Simulation summary

| Formula | Symmetry | System | experimental value | Theory | Theoretical band gap [eV] |
|---|---|---|---|---|---|
| Na2InAl | I-4m2, tetragonal | - | - | r²SCAN+rVV10 | 0.00 |
| lithium bismuthate(11-20) surface | R-3c, rhombohedral | 10.9 Å film | bulk LiBiO3 (Pccn): optical gap 1.8 eV (diffuse reflectance) | HSE06@PBE | 1.08 |
| zinc-blende aluminum monophosphide(110) surface | - | 3.9 Å film | bulk AlP (F-43m): band gap 2.45 eV (300 K, indirect absorption edge) | HSE06@PBE | 3.05 |
| tin difluoride(001) surface | P41212, tetragonal | 10.6 Å film | - | HSE03 | 4.12 |
| Fe5Co4Ni(110) surface | P4/mmm, tetragonal | 4.0 Å film | - | DFT-PBEsol | 0.00 |
| HfSnS4 | Imma | (110) surface, 7.7 Å film | - | HSE06@PBE | 1.82 |
| MoSeTe | Pm, monoclinic | - | - | hybrid DFT (HSE06) | 1.20 |
| β-anhydrous magnesium chloride | P-3m1, trigonal | two-dimensional (2D) nanosheet, 1 layer | bulk MgCl2 (R-3m): band gap 7.5 eV (estimated from Cl K X-ray emission and absorption spectra) | HSE06@PBE | 7.44 |
| RuNiSi2 | Pmn21 | (100) surface, 4.5 Å film | - | hybrid DFT (HSE06) | 0.00 |
| PdPtBr2Cl2 | - | sheet | - | hybrid DFT (HSE06) | 2.63 |
| B19 MoIr(001) surface | Pmma, orthorhombic | 4.8 Å film | bulk MoIr (Pmma): band gap 0 eV (a metal, no gap) | vdW-DF-cx | 0.00 |
| Y2CaSe4 | Fd-3m | - | - | DFT (r2SCAN) | 2.59 |
| SnO2 | - | (010) film, about 12 Å thick | - | LAK | 1.47 |
| SnGeO4(100) surface | I-4m2, tetragonal | 7.8 Å film | - | DFT-PBEsol | 1.55 |
| ZnWO4 | P2/c | (001) surface, 10.0 Å film | - | HSE06@PBE | 5.07 |
| hafnium(IV) silicate | P21/m, monoclinic | - | HfSiO4 (amorphous): band gap 6.0 eV | DFT (r2SCAN) | 5.27 |
| baddeleyite-type NbNO(010) surface | P21/c, monoclinic | 10.0 Å film | NbNO (P21/c): band gap 2.1 eV (film) | DFT-PBEsol | 0.85 |
| Ca8BiSb3O2 | Amm2 | - | - | PBE0@PBE | 2.36 |
| LaScTe3 | P3m1 | sheet, 1 layer | - | hybrid DFT (HSE06) | 1.43 |
| IrAgTe4(010) surface | P21/c, monoclinic | 6.6 Å film | - | DFT (LDA) | 0.20 |
| InBPAs | P3m1 | (11-20) surface, 3.7 Å film | - | PBEsol+D3(BJ) | 1.01 |
| ZrHfTi2O8 | Pm | - | - | hybrid DFT (HSE06) | 5.07 |
| AlInGa4N6 | Cmm2 | - | - | DFT (r2SCAN) | 1.11 |
| InBN2 | Cm, monoclinic | - | - | GW (G0W0 from PBE) | 1.48 |
| aluminium diboride(11-20) surface | P6/mmm, hexagonal | 10.5 Å film | - | DFT (r2SCAN) | 0.00 |
| AgInGe2O6 | R-3 | - | - | LAK | 1.57 |
| Bi4Sb2S9 | - | two-dimensional (2D) nanosheet | - | HSE06@PBE | 1.25 |
| Ti3MoSi2C6 | C2, monoclinic | - | - | r²SCAN+D3(BJ) | 0.00 |
| InS | P63/mmc | sheet, 1 layer | bulk InS (orthorhombic, Pnnm): band gap 1.9 eV | PBE+D3(BJ) | 1.92 |
| silicon(IV) oxide | I41/amd, tetragonal | - | SiO2 (quartz, P3121): band gap 9.0 eV (approximate) | PBE+D3 | 6.07 |
| Cu2AlN2I(100) surface | I-4m2, tetragonal | 7.6 Å film | - | DFT-PBEsol | 0.00 |
| Hf4CN2(100) surface | I4/mmm, tetragonal | 11.2 Å film | - | DFT (LDA) | 0.00 |